Computed values

Task: estimate the MACE-MPA-0 (machine-learned potential) result for BaMgPdCd (#160).
Answer: V/N 29.1 Å³ per atom

Q: What does HISS+SOC give for Sn₃Si₅GeC₃ (#8) (-3% biaxial strain in the (001) plane)?
A: The V/N is 16.9 Å³ per atom.

Task: estimate the MACE-MPA-0+D3(BJ) (machine-learned potential) result for La₂SeSO₆Cl₂ (#6).
Answer: V/N 23.0 Å³ per atom

Task: estimate the PBEsol result for β-trilithium antimonide (+1% biaxial strain in the (001) plane).
Answer: V/N 17.2 Å³ per atom
As measured, unstrained Li3Sb (Fm-3m) has a volume of 17.75 Å³/atom (diffraction).